Task: estimate the r2SCAN + T-matrix and Boltzmann transport result for a Ru(C) center in beta-CSi (neutral) (remark: this method missed its lab check; may not be converged in the phonon mesh).
Answer: lattice heat conductivity for 1 × 10¹⁷ defects per cubic centimetre at room temperature 502 W m⁻¹ K⁻¹, phonon thermal conductivity at room temperature and a defect density of 1 × 10¹⁸ cm⁻³ 484 W m⁻¹ K⁻¹, phonon thermal conductivity at room temperature and a defect density of 1 × 10¹⁹ cm⁻³ 396 W m⁻¹ K⁻¹ and lattice thermal conductivity at room temperature for a defect concentration of 1 × 10²⁰ cm⁻³ 197 W m⁻¹ K⁻¹

Q: What does HSE06 (partly with r2SCAN force constants) + T-matrix and Boltzmann transport give for a Zn(i) center in 2H-AlN (charge +2, no free-carrier scattering, 1e20 defects/cm³, averaged over directions) (remark: the same calculation in r2SCAN missed its lab check on dopants that give free carriers; the defect's scattering is probably a little low)?
A: The κ_lat at room temperature with defect-induced IFC changes alone (defect mass set to zero) is 174 W m⁻¹ K⁻¹.

Task: estimate the HSE06 (partly with r2SCAN force constants) + T-matrix and Boltzmann transport result for a Na(In) center in bixbyite In2O3 (Ia-3, No. 206) (C2-symmetric In site, neutral) (remark: the same calculation in r2SCAN missed its lab check).
Answer: lattice heat conductivity for 1 × 10¹⁷ defects per cubic centimetre at room temperature 12.8 W m⁻¹ K⁻¹, phonon thermal conductivity at room temperature and a defect density of 1 × 10¹⁸ cm⁻³ 12.7 W m⁻¹ K⁻¹, phonon thermal conductivity at room temperature and a defect density of 1 × 10¹⁹ cm⁻³ 12.5 W m⁻¹ K⁻¹, lattice thermal conductivity at room temperature for a defect concentration of 1 × 10²⁰ cm⁻³ 10.6 W m⁻¹ K⁻¹ and lattice thermal conductivity κL (300 K, 1e21 defects/cm³) 6.16 W m⁻¹ K⁻¹

Task: estimate the PBEsol (partly with r2SCAN force constants) + T-matrix and Boltzmann transport result for a B(As) center in zinc-blende AlAs (charge -2, no free-carrier scattering) (remark: the same calculation in r2SCAN missed its lab check on dopants that give free carriers; the defect's scattering is probably a little low).
Answer: lattice heat conductivity for 1 × 10¹⁷ defects per cubic centimetre at room temperature 70.5 W m⁻¹ K⁻¹, phonon thermal conductivity at room temperature and a defect density of 1 × 10¹⁸ cm⁻³ 69.7 W m⁻¹ K⁻¹, phonon thermal conductivity at room temperature and a defect density of 1 × 10¹⁹ cm⁻³ 63.5 W m⁻¹ K⁻¹, lattice thermal conductivity at room temperature for a defect concentration of 1 × 10²⁰ cm⁻³ 41.1 W m⁻¹ K⁻¹ and lattice thermal conductivity κL (300 K, 1e21 defects/cm³) 16.2 W m⁻¹ K⁻¹

Q: What does r2SCAN + T-matrix and Boltzmann transport give for a Sb(B) center in c-BN (charge +2, no free-carrier scattering, 1e20 defects/cm³) (remark: this method missed its lab check on dopants that give free carriers; the defect's scattering is probably a little low)?
A: The phonon thermal conductivity at room temperature with mean free paths limited to 20 nm by boundary scattering is 55.6 W m⁻¹ K⁻¹, the phonon thermal conductivity at room temperature with mean free paths limited to 100 nm by boundary scattering is 133 W m⁻¹ K⁻¹ and the phonon thermal conductivity at room temperature with mean free paths limited to 1000 nm by boundary scattering is 215 W m⁻¹ K⁻¹.

Task: estimate the PBEsol (partly with r2SCAN force constants) + T-matrix and Boltzmann transport result for Pd on C's site in C (Fd-3m) (charge -1, 3 unpaired electrons, no free-carrier scattering) (remark: the same calculation in r2SCAN missed its lab check on dopants that give free carriers; leaves out scattering by the defect's spin or reorientation; from a small supercell, whose images affect the defect strongly).
Answer: lattice heat conductivity for 1 × 10¹⁷ defects per cubic centimetre at room temperature 2280 W m⁻¹ K⁻¹, phonon thermal conductivity at room temperature and a defect density of 1 × 10¹⁸ cm⁻³ 2130 W m⁻¹ K⁻¹, phonon thermal conductivity at room temperature and a defect density of 1 × 10¹⁹ cm⁻³ 1500 W m⁻¹ K⁻¹ and lattice thermal conductivity at room temperature for a defect concentration of 1 × 10²⁰ cm⁻³ 506 W m⁻¹ K⁻¹

Q: What does PBEsol (partly with r2SCAN force constants) + T-matrix and Boltzmann transport give for Se on As's site in zinc-blende GaAs (F-43m) (charge +1, no free-carrier scattering, 1e20 defects/cm³) (remark: the same calculation in r2SCAN missed its lab check on dopants that give free carriers; the defect's scattering is probably a little low)?
A: The phonon thermal conductivity at room temperature with mean free paths limited to 20 nm by boundary scattering is 5.77 W m⁻¹ K⁻¹, the phonon thermal conductivity at room temperature with mean free paths limited to 100 nm by boundary scattering is 12.5 W m⁻¹ K⁻¹ and the phonon thermal conductivity at room temperature with mean free paths limited to 1000 nm by boundary scattering is 23.3 W m⁻¹ K⁻¹.

Q: What does r2SCAN + T-matrix and Boltzmann transport give for a Ca(Zn) center in wurtzite OZn (P63mc, No. 186) (neutral, 1e20 defects/cm³, averaged over directions) (remark: this method missed its lab check)?
A: The phonon thermal conductivity at room temperature with mean free paths limited to 20 nm by boundary scattering is 10.1 W m⁻¹ K⁻¹, the phonon thermal conductivity at room temperature with mean free paths limited to 100 nm by boundary scattering is 18.6 W m⁻¹ K⁻¹ and the phonon thermal conductivity at room temperature with mean free paths limited to 1000 nm by boundary scattering is 28.6 W m⁻¹ K⁻¹.

Task: estimate the HSE06 (partly with r2SCAN force constants) + T-matrix and Boltzmann transport result for an Al(Mg) center in rock-salt MgO (charge +1, no free-carrier scattering, 1e20 defects/cm³) (remark: the same calculation in r2SCAN missed its lab check on dopants that give free carriers; the defect's scattering is probably a little low).
Answer: κ_lat at room temperature with the defect modeled as a pure force-constant perturbation 50.2 W m⁻¹ K⁻¹

Task: estimate the r2SCAN + T-matrix and Boltzmann transport result for a B(Zr) center in monoclinic O2Zr (P21/c, No. 14) (charge -1, B relaxed off the site, like an interstitial beside a vacancy, no free-carrier scattering, 1e20 defects/cm³, averaged over directions) (remark: this method missed its lab check on dopants that give free carriers; the defect's scattering is probably a little low; the host's anharmonic force constants fit less well than usual).
Answer: κ_lat at room temperature with the defect modeled as a pure force-constant perturbation 8.04 W m⁻¹ K⁻¹

Task: estimate the r2SCAN + T-matrix and Boltzmann transport result for an Al(In) center in zinc-blende AsIn (F-43m, No. 216) (neutral, 1e20 defects/cm³) (remark: this method missed its lab check; the host's gap nearly or wholly closes in this functional).
Answer: phonon thermal conductivity at room temperature with mean free paths limited to 20 nm by boundary scattering 2.91 W m⁻¹ K⁻¹, phonon thermal conductivity at room temperature with mean free paths limited to 100 nm by boundary scattering 6.11 W m⁻¹ K⁻¹ and phonon thermal conductivity at room temperature with mean free paths limited to 1000 nm by boundary scattering 12.2 W m⁻¹ K⁻¹

Q: What does r2SCAN + T-matrix and Boltzmann transport give for a Ge(P) center in cubic InP (F-43m, No. 216) (charge -1, no free-carrier scattering, 1e20 defects/cm³) (remark: this method missed its lab check on dopants that give free carriers; the defect's scattering is probably a little low)?
A: The phonon thermal conductivity at room temperature with mean free paths limited to 20 nm by boundary scattering is 4.25 W m⁻¹ K⁻¹, the phonon thermal conductivity at room temperature with mean free paths limited to 100 nm by boundary scattering is 10.3 W m⁻¹ K⁻¹ and the phonon thermal conductivity at room temperature with mean free paths limited to 1000 nm by boundary scattering is 22.5 W m⁻¹ K⁻¹.

Q: What does HSE06 (partly with r2SCAN force constants) + T-matrix and Boltzmann transport give for indium vacancies in ZnInGaO4 (zinc indium gallium oxide) (R3m, No. 160) (ordered model, charge -3, no free-carrier scattering, 1e20 defects/cm³, averaged over directions) (remark: the same calculation in r2SCAN missed its lab check on dopants that give free carriers; the defect's scattering is probably a little low; the real, disordered material conducts heat much less well; a lower structure may have been missed; this charge state may not be the stable one)?
A: The phonon thermal conductivity at room temperature with mean free paths limited to 20 nm by boundary scattering is 4.60 W m⁻¹ K⁻¹, the phonon thermal conductivity at room temperature with mean free paths limited to 100 nm by boundary scattering is 7.37 W m⁻¹ K⁻¹ and the phonon thermal conductivity at room temperature with mean free paths limited to 1000 nm by boundary scattering is 11.8 W m⁻¹ K⁻¹.

Q: What does HSE06 (partly with r2SCAN force constants) + T-matrix and Boltzmann transport give for Co on Ga's site in beta-Ga2O3 (C2/m) (octahedral Ga site, neutral, 1e20 defects/cm³, averaged over directions) (remark: the same calculation in r2SCAN missed its lab check)?
A: The κL (300 K, defect mass perturbation only) is 16.2 W m⁻¹ K⁻¹ and the κ_lat at room temperature with the defect modeled as a pure force-constant perturbation is 15.7 W m⁻¹ K⁻¹.

Task: estimate the PBEsol (partly with r2SCAN force constants) + T-matrix and Boltzmann transport result for an As(Si) center in Si-I (charge +1, no free-carrier scattering) (remark: the same calculation in r2SCAN missed its lab check on dopants that give free carriers).
Answer: lattice heat conductivity for 1 × 10¹⁷ defects per cubic centimetre at room temperature 131 W m⁻¹ K⁻¹, phonon thermal conductivity at room temperature and a defect density of 1 × 10¹⁸ cm⁻³ 130 W m⁻¹ K⁻¹, phonon thermal conductivity at room temperature and a defect density of 1 × 10¹⁹ cm⁻³ 120 W m⁻¹ K⁻¹, lattice thermal conductivity at room temperature for a defect concentration of 1 × 10²⁰ cm⁻³ 85.1 W m⁻¹ K⁻¹ and lattice thermal conductivity κL (300 K, 1e21 defects/cm³) 38.1 W m⁻¹ K⁻¹

Task: estimate the HSE06 (partly with r2SCAN force constants) + Boltzmann transport (3- and 4-phonon and isotope scattering) result for β-N4Si3 (remark: the same calculation in r2SCAN missed its lab check; this method makes the pure crystal's conductivity far too high).
Answer: phonon thermal conductivity normal to the c-axis at room temperature 141 W m⁻¹ K⁻¹ and phonon thermal conductivity parallel to the c-axis at room temperature 332 W m⁻¹ K⁻¹
Experiment gives it a thermal conductivity of 180 W/(m K) (along c, 300 K).

Q: What does HSE06 (partly with r2SCAN force constants) + T-matrix and Boltzmann transport give for a Si(i) center in cubic AsB (F-43m, No. 216) (charge +2, no free-carrier scattering) (remark: the same calculation in r2SCAN missed its lab check on dopants that give free carriers; from a small supercell, whose images affect the defect strongly)?
A: The lattice heat conductivity for 1 × 10¹⁷ defects per cubic centimetre at room temperature is 1560 W m⁻¹ K⁻¹, the phonon thermal conductivity at room temperature and a defect density of 1 × 10¹⁸ cm⁻³ is 1170 W m⁻¹ K⁻¹, the phonon thermal conductivity at room temperature and a defect density of 1 × 10¹⁹ cm⁻³ is 437 W m⁻¹ K⁻¹, the lattice thermal conductivity at room temperature for a defect concentration of 1 × 10²⁰ cm⁻³ is 143 W m⁻¹ K⁻¹ and the lattice thermal conductivity κL (300 K, 1e21 defects/cm³) is 67.9 W m⁻¹ K⁻¹.

Q: What does r2SCAN + T-matrix and Boltzmann transport give for a Li(i) center in diamond-cubic Ge (charge +1, no free-carrier scattering, 1e20 defects/cm³) (remark: this method missed its lab check on dopants that give free carriers)?
A: The phonon thermal conductivity at room temperature with mean free paths limited to 20 nm by boundary scattering is 7.65 W m⁻¹ K⁻¹, the phonon thermal conductivity at room temperature with mean free paths limited to 100 nm by boundary scattering is 16.9 W m⁻¹ K⁻¹ and the phonon thermal conductivity at room temperature with mean free paths limited to 1000 nm by boundary scattering is 32.2 W m⁻¹ K⁻¹.

Task: estimate the r2SCAN + T-matrix and Boltzmann transport result for a F(O) center in m-HfO2 (threefold O site, charge -1, no free-carrier scattering, 1e20 defects/cm³, averaged over directions) (remark: this method missed its lab check on dopants that give free carriers; the change in the bonds probably reaches beyond the atoms calculated; the host's anharmonic force constants fit less well than usual; sensitive to a small gap between the defect's levels).
Answer: κL (300 K, defect mass perturbation only) 13.0 W m⁻¹ K⁻¹

Q: What does PBEsol (partly with r2SCAN force constants) + T-matrix and Boltzmann transport give for a Pd(Ge) center in zinc-blende GeSi (ordered model, neutral, 1e20 defects/cm³) (remark: the same calculation in r2SCAN missed its lab check; rough, as its electronic state depends on the k-points; the real, disordered material conducts heat much less well; the force constants are rough)?
A: The phonon thermal conductivity at room temperature with mean free paths limited to 20 nm by boundary scattering is 6.54 W m⁻¹ K⁻¹, the phonon thermal conductivity at room temperature with mean free paths limited to 100 nm by boundary scattering is 11.7 W m⁻¹ K⁻¹ and the phonon thermal conductivity at room temperature with mean free paths limited to 1000 nm by boundary scattering is 16.1 W m⁻¹ K⁻¹.